Calculated properties

Compound  Space group  Case  Functional  Remark  Result  experiment
GaAl$_5$SbAs$_5$  #156  -  DFT-r2SCAN  without LO-TO splitting  highest Γ-point phonon frequency 388 cm^-1  -
BeHgSi$_2$P$_4$  #82  -  DFT-r2SCAN  -  formation energy -0.25 eV atom⁻¹  -
BePbSn$_2$Te$_4$  #10  -  DFT-PBEsol  without LO-TO splitting  highest Γ-point phonon frequency 176 cm^-1  -
ZrSc$_2$Pt$_3$Pd$_3$In$_3$  #44  -  DFT-r2SCAN  -  volume 17.6 Å3/atom  -
La2InTe  P4/mmm  -  DFT-HSE06  -  volume 34.6 Å3/atom  -
Y3RuAl3Sn2  P-62m  -  OFR2  doubtful: it includes the strain energy of another functional's geometry  formation energy -0.73 eV atom⁻¹  -
chalcopyrite AgGaSe$_2$  -  at 3 GPa  DFT-PBEsol  without LO-TO splitting  highest Γ-point phonon frequency 256 cm^-1  AgGaSe2 (I-42d) at ambient pressure: highest zone-centre phonon = 254.8 cm⁻¹ (Raman scattering)
CuGaCl$_4$  #82  -1% isotropic strain within the (001) plane  DFT-r2SCAN  without LO-TO splitting  highest Γ-point phonon frequency 357 cm^-1  -
BaS$_3$  #113  -  DFT-r2SCAN  -  computed smallest direct gap 1.825 eV  BaS3 (P-421m): optical gap = 2.6 eV (give or take 0.1, at room temperature, from a Tauc plot of transmittance, on a polycrystalline film)
LaYMn$_2$Fe$_2$P$_4$  #21  -  DFT-r2SCAN  -  formation energy -0.85 eV atom⁻¹  -
Y$_2$RuZn  #123  -  MACE-MPA-0 (machine-learned potential)  -  formation energy -0.39 eV atom⁻¹  -
Sc6CoNi3Zn2  I4mm  -0.8% biaxial strain in the (001) plane  TM  -  N(E) within ~0.4 eV of E$_F$ 0.687 states/eV per atom  -